Within GGA-PBEsol, delafossite AgAlO2 (R-3m) (+0.8% biaxial strain in the (10-10) plane) is found to have a V/N of 11 Å³ per atom. In experiments on unstrained AgAlO2 (P63/mmc), the volume is 11.09 Å³/atom (diffraction).

Within HSE12s, EuMn<sub>2</sub>Bi<sub>2</sub> (P-3m1, trigonal) (remark: not the ground state) is found to have a V/N of 32 Å³ per atom.

PdSi2 (Fm-3m) was studied in PET-OMat-S (machine-learned potential), where its V/N equals 16 Å³ per atom.

Within MACE-MPA-0 (machine-learned potential), MoCo (Pmma, orthorhombic) is found to have a V/N of 13 Å³ per atom.

Mg<sub>2</sub>Hg<sub>2</sub>S<sub>3</sub>Se (R3m, rhombohedral) (-2% (11-20) biaxial strain) was studied in HISS, where its V/N equals 24 Å³ per atom.

Within HSE06, TaGa (P2<sub>1</sub>/m, monoclinic) is found to have a V/N of 16 Å³ per atom.

La<sub>4</sub>AlGa<sub>3</sub> (Cm, monoclinic) (-1% (001) biaxial strain) was studied in CHGNet 0.3.0 (machine-learned potential) (remark: doubtful: it relaxed to a cell whose proportions differ from the given one's by over 8%), where its V/N equals 28 Å³ per atom.

Within r²SCAN, RuCuAl<sub>4</sub> (P4/mcc, tetragonal) (remark: doubtful) is found to have a V/N of 16 Å³ per atom.

Within GGA-PBEsol, GaAl<sub>2</sub>As<sub>3</sub> (C222<sub>1</sub>, orthorhombic) is found to have a V/N of 23 Å³ per atom.

Within optPBE-vdW, AgHg2BSe4 (I-4) (+0.8% biaxial strain in the (001) plane) is found to have a V/N of 25 Å³ per atom.

CaLa<sub>2</sub>InS (P4/mmm, tetragonal) was studied in MS0, where its V/N equals 32 Å³ per atom.

Within HSE03, CdSnGe<sub>2</sub>As<sub>4</sub> (I-4, tetragonal) is found to have a V/N of 27 Å³ per atom.